Computed values

PBEsol run on KI [Fm-3m], at 1.5 GPa finished: atomic volume = 39.0 Å³ per atom [experiment: KI (Fm-3m) at ambient pressure: volume = 43.78 Å³/atom (diffraction)]
PET-OMat-S (machine-learned potential) run on cubic Rb3Bi, uniaxial [111] strain of +1.5% finished: atomic volume = 48.3 Å³ per atom
LDA run on GdLaO3 [P3m1] finished: atomic volume = 14.5 Å³ per atom
SCAN run on B1 RbBr finished: calculated lowest direct bandgap = 4.870 eV [experiment: band gap = 7.2 eV (rock salt, mostly low-temperature values)]
PBEsol run on rock-salt VN [Fm-3m] finished: c44 = 135.2 GPa, Poisson's ratio from the Hill-averaged bulk and shear moduli = 0.281, speed of sound (longitudinal, polycrystalline) = 9.548 km s⁻¹, transverse elastic wave velocity in the polycrystal = 5.269 km s⁻¹, θD from elastic constants = 857.8 K [experiment: Debye temperature = 527 K (NaCl type, 298 K, diffraction, X-ray Debye-Waller factors); VN (Fm-3m): C44 = 133 GPa (film, line-focus acoustic microscopy), Poisson's ratio = 0.256 (film, VRH average of measured elastic constants)]
PBEsol run on MnCo2 [P-3m1] finished: calculated density = 9.480 g/cm^3, mean nearest-neighbour distance = 2.408 Å, length of lattice vector a = 2.423 Å, c = 5.953 Å, average Mn-site bond length (12 nearest neighbors) = 2.415 Å
RPBE+D3 run on RbLiBi2O4 [C2] finished: calculated band gap = 2.36 eV
LDA run on InBP2 [R3m], -2.4% biaxial strain in the (0001) plane finished: atomic volume = 17.0 Å³ per atom
PBE run on Pt2AuAg [P2/m], biaxial ε∥ = -1.5%, (001) plane finished: atomic volume = 16.3 Å³ per atom
PBE run on Ba2TiSnO6 [P4/mmm], +1.2% uniaxial strain along [001] finished: atomic volume = 13.9 Å³ per atom
PBE run on W4Se7S [Cm], biaxial ε∥ = -3%, (001) plane finished: electron effective mass m* = 0.42 m_e
PET-OMat-S (machine-learned potential) run on InGaSb2 [P3m1] finished: atomic volume = 33.4 Å³ per atom